formula & space group & case & method & volume [Å³/atom] & experimental value \\
\hline
BiRuO3 & R3c & +1% biaxial strain in the (0001) plane & DFT-PBEsol & 11.9 & - \\
corundum-type titanium(III) oxide & - & - & DFT-PBE & 10.5 & volume = 10.53 Å³/atom (diffraction) \\
CuBiBr4 & Cmmm & - & DFT (r2SCAN) & 30.0 & - \\
AgBi2 & P6/mmm & - & SevenNet-l3i5 (machine-learned potential) & 29.1 & - \\
In4TeSe2S & P3m1 & - & PBEsol+D3(BJ) & 27.9 & - \\
PdCo2 & I4/mcm & - & DFT-PBEsol & 13.1 & - \\
BaPt2S3 & P4_12_12 & - & SevenNet-l3i5 (machine-learned potential) & 24.6 & volume = 23.55 Å³/atom (diffraction) \\
TaBiV2O10 & P4 & - & DFT-PBEsol & 13.3 & - \\
LiRhPtBi & F-43m & at 6 GPa & DFT-PBEsol & 15.6 & - \\
Ni7Pt & Fm-3m & - & EAM (force field) & 11.1 & - \\
tungsten mononitride & P6_3mc & - & DFT (r2SCAN) & 11.7 & WN (P-6m2): volume = 10.23 Å³/atom (diffraction) \\
SrAl2TiO6 & R32 & - & rigid-ion Morse (force field) & 10.6 & - \\